ordered TiPtPdIn0.5Al0.5 (space group P-4m2, no. 115) was studied in r²SCAN, where its lowest optical-branch frequency at the BZ center (negative for an imaginary mode) equals 39.33 cm^-1. Within MS-PBEl, Nb2RuN (space group P-6m2, no. 187) is found to have a volume per atom of 13.5 A^3/atom. Within HSE, YCoAl5 (space group P4/mmm, no. 123) (+2% uniaxial strain along [100]) is found to have a calculated band gap of 0.00 eV. CaSn2As (space group P4/mmm, no. 123) (on the lattice of CaSn2Sb) was studied in LAK, where its calculated band gap equals 0.00 eV. Within WC, ruthenium monosilicide (space group Pnma, no. 62) (on the lattice of NiSi) is found to have a calculated band gap of 0.00 eV. Experimentally, unstrained RuSi (P213) has a band gap of 0.31 eV (activated resistivity). Hf3CN2 (space group Immm) was studied in r²SCAN+SOC (remark: doubtful: it includes the strain energy of another functional's geometry), where its formation energy from the elements equals -1.70 eV per atom. Al4As3Bi (space group P-43m, no. 215) (on the lattice of Ga4As3Bi) was studied in GGA-PBEsol, where its calculated band gap equals 0.29 eV. linzhiite (iron disilicide) was studied in HISS, where its density of states within about 0.2 eV of the Fermi energy equals 0.228 states/eV per atom and its average band velocity magnitude at EF equals 3.551 10⁵ m/s.